Computed values

Within DFT (PBE), ZrSnPt2S8 [C2/m] is found to have a ρ of 5.295 g/cc, a ⟨d_NN⟩ of 2.446 Å, an a of 12.14 Å, a b of 7.248 Å, a c-axis lattice parameter of 7.430 Å and an angle β between the conventional lattice vectors a and c of 124.7 °. alpha-aluminum trihydride (uniaxial strain ε = -2% along [0001]) was studied in DFT (r2SCAN), where its effective mass of electrons equals 0.33 m_0. Within B3LYP, ordered SnS1.25Se0.75 [P3m1] ((0001) plane strained biaxially by -1.5%) is found to have a calculated smallest direct gap of 1.732 eV. As measured, unstrained SnS1.25Se0.75 (alloy, P-3m1) has an optical gap of 1.71 eV (300 K, piezoreflectance). Within DFT (r2SCAN), Ba2ScTaO6 [Pmm2] (+3% uniaxial strain along [100], other dimensions held) (remark: doubtful) is found to have a hole eff. mass (directional harmonic avg.) of 1.781 m_0. Within PBEsol0, LaAlPAs [P3m1] is found to have a calculated band gap of 1.3 eV. Mo7CrN8 [Cm] ((001) plane strained biaxially by -1.5%, remaining dimensions unchanged) was studied in DFT (r2SCAN), where its density of states N(E) averaged over approximately E_F ± 0.4 eV equals 0.408 states/eV per atom. Within DFT (r2SCAN), delta′-niobium(III) nitride [P6_3/mmc] (NiAs-type starting geometry) is found to have a density of states N(E) averaged over approximately E_F ± 0.2 eV of 0.297 states/eV per atom, a ⟨v_F⟩ of 4.553 10⁵ m/s, a G_VRH of 181.0 GPa, a Hill-averaged Young's modulus of 457.5 GPa, an elastic stiffness coefficient c11 of 474.6 GPa and an elastic stiffness coefficient c12 of 274.9 GPa. Experiment gives NbN (phase not stated) a shear modulus of 156 GPa (isotropic average). Experiment gives NbN (ε, hexagonal, P63/mmc) a Young's modulus of 480 GPa. TiTa2Si6 [C222] was studied in DFT-LDA, where its volume equals 14 Å³ per atom. Within PET-OMat-S (machine-learned potential), ordered Si2.5Ge0.5P4 [Pm] is found to have a volume of 21 Å³ per atom. W2Mo [P-3m1] ((0001) plane strained biaxially by +3%, remaining dimensions unchanged) was studied in DFT (PBE) (remark: without LO-TO splitting), where its highest Γ-point phonon frequency equals 194 cm^-1. Within PET-MAD-S 1.6 (machine-learned potential), ordered PbS0.5Se0.5 [P4/mmm] ((001) plane strained biaxially by -2.4%) is found to have a volume of 27 Å³ per atom. Within DFT (PBEsol), θ-aluminum(III) oxide is found to have a volume of 10 Å³ per atom. Experimentally, Al2O3 (C2/m) has a volume of 9.37 Å³/atom (diffraction). Within DFT (PBEsol), ordered Cd0.75Zn0.25Se [Pm] (at a pressure of 2 GPa) is found to have a volume of 26 Å³ per atom. ordered NaPbCl1.5I1.5 [P-4m2] was studied in PBEsol+D3(BJ), where its hole eff. mass (directional harmonic avg.) equals 0.637 m_0. Cs3AgS [P63/mmc] was studied in SevenNet-l3i5 (machine-learned potential) (remark: doubtful: it relaxed to a cell whose proportions differ from the given one's by over 8%), where its E_form equals -0.5 eV atom⁻¹. TiMo [Cmmm] (uniaxial strain ε = +1% along [010]) was studied in DFT (PBE) (remark: without LO-TO splitting), where its highest Γ-point phonon frequency equals 228 cm^-1. Within optB88-vdW, metallic silver (Ag) [Fm-3m] (at a pressure of 2 GPa) is found to have a density of states N(E) averaged over approximately E_F ± 0.2 eV of 0.271 states/eV per atom and a ⟨v_F⟩ of 14.17 10⁵ m/s. MoGeSi [I4mm] ((001) plane strained biaxially by +1.5%) was studied in DFT (PBEsol), where its volume equals 14 Å³ per atom. Within hybrid DFT (HSE06), PbTiO2Te [P4mm] is found to have a calculated band gap of 0.8 eV. AlB2-type tantalum diboride ((0001) plane strained biaxially by -0.75%) was studied in DFT (PBE), where its strain perpendicular to the (0001) plane equals 0.663 %. PbCdSeTe [R3m] (uniaxial strain ε = +1.6% along [0001]) was studied in revTPSS, where its volume equals 28 Å³ per atom. Within DFT (PBEsol), HfSnO4 [Cmmm] (uniaxial strain ε = +1.2% along [100]) (remark: without LO-TO splitting) is found to have a highest Γ-point phonon frequency of 752 cm^-1. Ti5NiBSi2 [Amm2] ((001) plane strained biaxially by +1%) was studied in WC, where its volume equals 14 Å³ per atom. Within DFT (PBEsol), Sc2AlN3 [P-3m1] is found to have a wavenumber of the lowest-lying optical phonon at the Brillouin zone centre (negative if imaginary) of 185.7 cm^-1. Within DFT (PBE), NiMn2Se4 [Fd-3m] (remark: doubtful) is found to have an a of 10.28 Å, a ρ of 5.919 g/cc, a ⟨d_NN⟩ of 2.376 Å, a shortest Mn nearest-neighbour distance of 2.518 Å and a first-shell Mn bond distance (max.) of 2.518 Å. Pb3GeTeSe3 [Cm] was studied in DFT (r2SCAN), where its volume equals 30 Å³ per atom. Within vdW-DF-C09, ordered GeS1.5Se0.5 [P3m1] is found to have a density of states N(E) averaged over approximately E_F ± 0.2 eV of 0.159 states/eV per atom. NiFe [P4/mmm] (shear strain of +2.25% between the [001] and [110] directions) was studied in DFT (PBE), where its density of states N(E) averaged over approximately E_F ± 0.2 eV equals 1.154 states/eV per atom, its near-E_F spin polarization equals -57.66 %, its maximum local spin moment equals 2.517 Bohr magnetons, its total energy per atom referenced to zero strain equals 1.371 meV per atom and its τ_shear equals 1.789 GPa. As measured, unstrained Fe0.5Ni0.5 (alloy, Fm-3m) has an ordered moment of 2.54 μB (single crystal, for Fe, 300 K, disordered, neutron scattering). CoRuNi2Ge4 [Pm] was studied in MACE-MPA-0 (machine-learned potential), where its bulk modulus B equals 137 GPa. SnWO5 [Pmm2] was studied in DFT (PBEsol), where its a equals 3.764 Å, its b equals 7.426 Å, its c-axis lattice parameter equals 6.395 Å, its ρ equals 7.107 g/cc and its ⟨d_NN⟩ equals 1.911 Å. cadmium germanium diarsenide (CdGeAs2) [Amm2] was studied in DFT (PBE), where its ρ equals 5.176 g/cc, its ⟨d_NN⟩ equals 2.518 Å, its a equals 8.482 Å, its b equals 8.387 Å and its c-axis lattice parameter equals 12.08 Å. As measured, CdGeAs2 (chalcopyrite, I-42d) has a density of 5.6 g/cm³ (pycnometric). KCuMoN2 [P-4m2] was studied in SevenNet-l3i5 (machine-learned potential), where its volume equals 17 Å³ per atom.